DFT results

With LDA, we obtain for a rhombohedral NaCrSe2(11-20) slab (R-3m) (3.8 Å film) a magnetic moment of 0.75 Bohr magnetons per atom.
With PBEsol, we obtain for NiIr3 (Pm-3m) a magnetic moment of 0.35 Bohr magnetons per atom.
Calculations on an O3-potassium chromium disulfide(11-20) slab (5.4 Å film) with PBE yield a magnetic moment of 0.58 Bohr magnetons per atom.
Calculations on B2 NiMn (Pm-3m) with PBE yield a magnetic moment of 2.16 Bohr magnetons per atom.
With PBE, we obtain for TiTaO4 (I-4m2) a magnetic moment of 0.13 Bohr magnetons per atom.
With PBE, we obtain for monoclinic MnFe6 (C2/m) (remark: doubtful) a magnetic moment of 0.96 Bohr magnetons per atom.
With optB86b-vdW, we obtain for a sheet of NiPSe2S (remark: not the ground state) a magnetic moment of 0.33 Bohr magnetons per atom.
With PBE, we obtain for an orthorhombic Fe2CoCu(110) slab (Pmmm) (4.2 Å film) a magnetic moment of 1.85 Bohr magnetons per atom.
With PBE, we obtain for CoPt3Ni2 (P4/mmm) a magnetic moment of 0.71 Bohr magnetons per atom.
Calculations on the (110) surface of FeCo2Si (Fm-3m) (5.9 Å film) with PBEsol yield a magnetic moment of 1.19 Bohr magnetons per atom.
Calculations on monoclinic VSnS4 (C2/m) with LDA yield a magnetic moment of 0.07 Bohr magnetons per atom.
With PBEsol, we obtain for NiFe (R-3m) a magnetic moment of 1.61 Bohr magnetons per atom. Measurements on Fe0.5Ni0.5 (alloy, Fm-3m) find a saturation moment per atom of 1.65 μB (magnetisation).
With PBEsol, we obtain for a tetragonal Fe2Co3Ga(110) slab (P4/mmm) (6.0 Å film) a magnetic moment of 1.55 Bohr magnetons per atom.
With PBEsol, we obtain for a (001) film of IrCo (about 9 Å thick ({311} on the underlying cubic axes), with Al for the outermost Ir) (remark: doubtful) a magnetic moment of 0.28 Bohr magnetons per atom.
With WC, we obtain for a face-centered cubic cobalt metal(111) slab (6.1 Å film) a magnetic moment of 1.73 Bohr magnetons per atom.
Calculations on L11 CoPt (R-3m) with PBEsol yield a magnetic moment of 1.07 Bohr magnetons per atom. When CoPt (L1_0, P4/mmm) is measured, the saturation moment per atom is 0.95 μB (sample only partially ordered, neutron diffraction).